{"formula": "Cd5ZnSe3Te3", "sg": "Cm", "case": "neutral missing Cd atom (site 1 of 5), 36-atom cell, chemical potentials of the pure elements", "xc": "DFT (PBEsol)", "formation energy E_f [eV]": 2.6}
{"formula": "Hf3TiS8", "sg": "P2/m", "xc": "r2SCAN+D3(BJ)", "calculated widest DOS gap near the Fermi level EF [eV]": 0.734, "calculated HOMO-LUMO energy gap ΔEHL [eV]": 0.734}
{"formula": "rutile MgF2 (110) surface", "case": "d_slab = 16.4 Å", "xc": "PET-MAD-S 1.6 (machine-learned potential)", "E_surf [J m⁻²]": 0.8}
{"formula": "NbW2MoS8", "sg": "P3m1", "case": "neutral missing S atom (site 5 of 8), 36-atom cell, chemical potentials of the pure elements", "xc": "rev-vdW-DF2", "formation energy E_f [eV]": 3.3}
{"formula": "SrFI", "sg": "P4/nmm", "xc": "SevenNet-0+D3(BJ) (machine-learned potential)", "remark": "without LO-TO splitting", "highest-frequency Γ mode without LO–TO splitting [cm^-1]": 261}
{"formula": "K3P (10-11) surface", "sg": "P6_3/mmc", "case": "d_slab = 8.9 Å", "xc": "DFT (PBE)", "ionization potential (IP) [eV]": 2.2}
{"formula": "PtAsBr", "sg": "P3m1", "xc": "PBE+D3(BJ)", "remark": "doubtful", "DOS within ~0.2 eV of EF [states/eV per atom]": 0.105}
{"formula": "W3MoSe4Te4", "sg": "P3m1", "case": "neutral Te vacancy (site 4 of 4), 36-atom cell, from the pure elements", "xc": "DFT (PBE)", "remark": "doubtful: it includes the strain energy of another functional's geometry", "formation energy E_f [eV]": 1.9}
{"formula": "TaNbP2", "sg": "Imm2", "xc": "DFT (PBEsol)", "Hill shear modulus [GPa]": 119.5, "Young's modulus (Voigt–Reuss–Hill average) [GPa]": 301.5, "Poisson's ratio (Hill)": 0.262}
{"formula": "Cu4BiAsP2S4", "sg": "Pm", "xc": "DFT (LDA)", "DOS within ~0.4 eV of EF [states/eV per atom]": 0.121}
{"formula": "Ba3ZrHf2O9", "sg": "P4/mmm", "case": "Nb substituting for Hf, 1 in 4", "xc": "PBEsol+U", "calculated widest DOS gap near the Fermi level EF [eV]": 2.456, "calculated HOMO-LUMO energy gap ΔEHL [eV]": 0.000}
{"formula": "W3S5Se", "sg": "Cm", "case": "sheet, 2 layers", "xc": "PBE+D3(BJ)", "remark": "doubtful", "conduction-band effective mass [m₀]": 0.63}
{"formula": "Zn2Al3 (001) surface", "sg": "C2/m", "case": "d_slab = 11.9 Å", "xc": "DFT (PBEsol)", "calculated bandgap [eV]": 0.0}
{"formula": "bct In (110) surface", "case": "d_slab = 9.7 Å", "xc": "DFT (r2SCAN)", "workfunction [eV]": 4.1, "measured": "In (I4/mmm): work function 4.12 eV"}
{"formula": "PdNb2S6", "sg": "C2/m", "xc": "DFT (r2SCAN)", "DOS within ~0.2 eV of EF [states/eV per atom]": 0.138}
{"formula": "Nb5Te4", "sg": "I4/m", "case": "neutral Nb interstitial, 27-atom cell", "xc": "DFT (PBEsol)", "DOS within ~0.4 eV of EF [states/eV per atom]": 0.663}
{"formula": "Ge2TeSe", "sg": "Pmc2_1", "xc": "DFT (LDA)", "calculated bandgap [eV]": 0.4}
{"formula": "ScTaSe2Te2", "sg": "P3m1", "case": "Bi-for-Te substitution (next to 3 Ta), 25% Bi doping", "xc": "PW91", "DOS within ~0.4 eV of EF [states/eV per atom]": 0.525}
{"formula": "Si-III (001) surface", "case": "6.7-Å-thick slab passivated with hydrogen", "xc": "rev-vdW-DF2", "ionization potential (IP) [eV]": 4.5}
{"formula": "RuNiAl2", "sg": "Fm-3m", "case": "neutral Al-on-Ru antisite defect, 32-atom simulation cell", "xc": "DFT (PBEsol)", "DOS within ~0.4 eV of EF [states/eV per atom]": 0.404}
{"formula": "Zn6STe5", "sg": "P-4m2", "case": "neutral Zn interstitial, 24-atom cell", "xc": "DFT (r2SCAN)", "total spin magnetic moment of the cell [μ_B]": 0.000, "maximum site-projected spin moment [μ_B]": 0.000}
{"formula": "MgZnO2 (110) surface", "sg": "P4/mmm", "case": "d_slab = 4.2 Å", "xc": "HSE06@PBE", "EA [eV]": 3.0}
{"formula": "K3Na2Cl5", "sg": "Immm", "xc": "DFT (PBEsol)", "length of lattice vector a [Å]": 4.176, "lattice parameter b [Å]": 6.062, "unit cell dimension c [Å]": 21.30, "crystal density [g/cm^3]": 2.098, "average nearest-neighbor distance [Å]": 2.904, "minimum atomic pair distance r_min [Å]": 2.787}
{"formula": "HgZnS2", "sg": "P2", "case": "I substituting for S (site 2 of 4), 16.7% I", "xc": "DFT (r2SCAN)", "length of lattice vector a [Å]": 7.267, "lattice parameter b [Å]": 3.918, "unit cell dimension c [Å]": 9.415, "⟨dNN⟩ (dopant site, 4-fold coordination) [Å]": 2.990, "per-atom volume change ΔV/V0 [%]": 9.228}
{"formula": "HfTiO4 (100) surface", "sg": "I-4m2", "case": "d_slab = 5.8 Å", "xc": "HSEsol", "calculated minimum direct energy gap [eV]": 4.455}
{"formula": "InGaPSb", "sg": "P3m1", "case": "(11-20) surface, 6.3 Å film", "xc": "DFT (PBEsol)", "average nearest-neighbor distance [Å]": 2.456, "slab thickness between the outermost nuclei [Å]": 4.854, "minimum atomic pair distance r_min [Å]": 2.301}
{"formula": "BiSbSeTe2", "case": "Pb-for-Bi substitution in a sheet, on 1 of 4 sublattice sites", "xc": "DFT (PBE)", "workfunction [eV]": 5.3}
{"formula": "SnSeS", "sg": "Imma", "case": "(110) surface, 10.8 Å film", "xc": "DFT (r2SCAN)", "EA [eV]": 5.2}
{"formula": "WSSe", "sg": "P3m1", "case": "sheet, 4-layer", "xc": "MS2", "remark": "doubtful: the gap is so narrow that the bands may be crossed or inverted", "calculated bandgap [eV]": 0.1, "measured": "WSSe (P3m1): optical gap 1.89 eV (film, 1 layer, 4 K, reflectance contrast and photoluminescence)"}
{"formula": "TiPtSiGe (100) surface", "sg": "Pmn2_1", "case": "d_slab = 3.6 Å", "xc": "DFT (PBEsol)", "remark": "doubtful: it includes the strain energy of another functional's geometry", "E_surf [J m⁻²]": 1.5}
{"formula": "GaScAl2O6", "sg": "P2_1/c", "xc": "r2SCANh", "calculated bandgap [eV]": 4.1}
{"formula": "PbSiC2", "sg": "P3m1", "case": "Ga-for-Si substitution (site 2 of 3), on 1 of 9 sublattice sites", "xc": "SCAN", "remark": "doubtful", "total spin magnetic moment of the cell [μ_B]": 0.250, "maximum site-projected spin moment [μ_B]": 0.036}